Compound	Symmetry	Case	lab value	Theory	Remark	Result
NaHgSb	P63/mmc	-	-	DFT-PBE	-	ρ 6.282 g/cm^3; average nearest-neighbour interatomic distance 3.060 Å; unit-cell edge length a 4.844 Å; length of lattice vector c 8.985 Å; mean Na-site bond distance (CN = 12) 3.587 Å
AsNb	P-6m2	-	AsNb (I41md): volume 17.39 Å³/atom (diffraction)	DFT-PBE	-	atomic volume 17.8 Å^3/atom
SSeSn2	-	freestanding sheet, +1.6% in-plane uniaxial strain perpendicular to the shortest lattice vector	-	HSE06@PBE	-	CBM depth below vacuum 3.22 eV
N6NbTa4V	P-6	P = 2.5 GPa	-	LAK	-	density of states N(E) averaged over approximately E_F ± 0.4 eV 0.146 states/eV per atom
GeSi2Sn	Pmm2	+3% axial strain along [001] at fixed cross-section	-	DFT-PBEsol	-	strain energy 7.462 meV per atom; uniaxial stress (+ tensile, − compressive) 3.312 GPa
YTaO4	P-4m2	-	-	DFT-PBE	-	hole effective mass (harmonic mean over directions) 1.397 m_0
AsSe2Te2Y	P-6m2	-	-	DFT (LDA)	-	density of states N(E) averaged over approximately E_F ± 0.2 eV 0.614 states/eV per atom
L12 MnNi3	-	(111) plane strained biaxially by +1%, remaining dimensions unchanged	unstrained MnNi3 (Pm-3m): ordered moment 3.2 μB (for Mn, ordered alloy)	DFT-PBEsol	-	density of states at the Fermi energy 1.033 states/eV per atom; avg. Fermi velocity v_F 2.389 10⁵ m/s; spin polarisation in the vicinity of the Fermi level 2.74 %; maximum local spin moment 3.111 Bohr magnetons; strain energy 3.149 meV per atom; mean in-plane stress (negative in compression) 4.770 GPa
GaInS2	P-6m2	-	-	PBE+D3(BJ)	-	wavenumber of the lowest-lying optical phonon at the Brillouin zone centre (negative if imaginary) 22.00 cm^-1
Mn3Sn	I4/mmm	-	Mn3Sn (P63/mmc): volume 15.77 Å³/atom (diffraction)	DFT-PBEsol	-	atomic volume 13.6 Å^3/atom
Al8CuRh2Ti	Cmmm	+1.5% uniaxial strain parallel to [001]	-	DFT-PBE	-	atomic volume 18.0 Å^3/atom
Ba2O6SnZr	I4/m	lattice parameters set to Sr2ZrSnO6 values	unstrained BaZr0.5Sn0.5O3 (alloy, Pm-3m): band gap 4.2 eV (UV-vis diffuse reflectance at room temperature)	HSE06@PBE	-	calculated E_g 6.53 eV
3C-CSi	-	-	smallest direct gap 6.0 eV (3C, 298 K)	B3LYP	-	calculated direct band gap 6.373 eV
SiO2	C2/c	-	-	DFT-PBEsol	doubtful	hole effective mass (harmonic mean over directions) 2.563 m_0
hexagonal BaSe3Zr	-	P = 3 GPa	-	DFT-PBE	-	unit-cell edge length a 7.066 Å; length of lattice vector c 6.270 Å; ρ 5.702 g/cm^3; average nearest-neighbour interatomic distance 2.847 Å; minimum distance from Ba to its nearest neighbors 3.535 Å; maximum first-shell Ba–neighbour separation r_max 3.672 Å
orthorhombic GeNi	-	-	volume 13.40 Å³/atom (diffraction)	DFT-PBEsol	-	atomic volume 13.1 Å^3/atom
Mo4SSe7	P3m1	-0.5% equibiaxial strain in (0001)	-	PBE+D3(BJ)	-	atomic volume 19.3 Å^3/atom
AsPdSi	F-43m	-	-	DFT (LDA)	-	heat of formation -0.18 eV/atom
C49 TiSi2	Cmcm	-3% uniaxial strain along [010], other dimensions held	-	DFT-PBE	-	density of states N(E) averaged over approximately E_F ± 0.2 eV 0.267 states/eV per atom; strain energy 9.148 meV per atom; uniaxial stress (+ tensile, − compressive) -6.438 GPa
Co2NiSi6	P-3m1	-	-	DFT-r2SCAN	-	calculated E_g 0.00 eV
ClCu	F-43m	lattice parameters set to CuBr values	unstrained ClCu (sphalerite, F-43m): Debye temperature 240 K (300 K); unstrained ClCu (zincblende, F-43m): Poisson's ratio 0.396 (Hill average from single-crystal stiffnesses, ultrasonic pulse), longitudinal speed of sound 3.512 km/s (Hill average from single-crystal stiffnesses, ultrasonic pulse), transverse speed of sound 1.456 km/s (Hill average from single-crystal stiffnesses, ultrasonic pulse)	GFN1-xTB (tight binding)	-	Poisson's ratio (Voigt–Reuss–Hill average) 0.254; polycrystalline longitudinal sound velocity 3.892 km s⁻¹; aggregate shear-wave velocity V_S 2.235 km s⁻¹; Debye temperature (elastic) 254.5 K
TiV	Cmmm	-	-	SevenNet-l3i5 (machine-learned potential)	without LO-TO splitting	ω_max(Γ) 237 cm^-1
AlGaIn2Se6	P-6m2	-	-	revPBE+D3(BJ)	without LO-TO splitting	ω_max(Γ) 363 cm^-1
O5TiW	Pm	lattice parameters set to ZrWO5 values	-	DFT-PBEsol	-	average nearest-neighbour interatomic distance 1.862 Å; mean Ti-site bond distance (CN = 5) 2.003 Å
HfO4Zr	P-4m2	+2% uniaxial strain parallel to [110]	-	MS2	-	calculated direct band gap 4.553 eV
AlNbO4	P-4m2	at 20 GPa	-	DFT-PBE	doubtful	electron effective mass m* 0.74 m_0
GaInSSe	-	freestanding sheet	-	DFT-PBE	-	calculated direct band gap 1.344 eV
SSeW	-	freestanding sheet	-	HSE03	-	E_vac − E_VBM 5.61 eV
SnSe2	-	sheet, +0.5% biaxial strain in its plane	-	DFT-PBE	-	average nearest-neighbour interatomic distance 2.751 Å; geometric thickness (center to center of the outermost atoms) 3.180 Å; minimum distance from Sn to its nearest neighbors 2.751 Å; maximum first-shell Sn–neighbour separation r_max 2.751 Å
Mg5O7Zn2	R-3m	-2.25% uniaxial strain parallel to [11-20]	-	rigid-ion Morse (force field)	-	atomic volume 9.3 Å^3/atom
wurtzite InSb	P6_3mc	-	-	DFT-r2SCAN	doubtful: it includes the strain energy of another functional's geometry	energy difference ΔE with respect to the zincblende phase 8.91 meV per atom
BaO6SrZr2	P4/mmm	P = 12 GPa	-	HSE06@PBE	-	calculated E_g 5.28 eV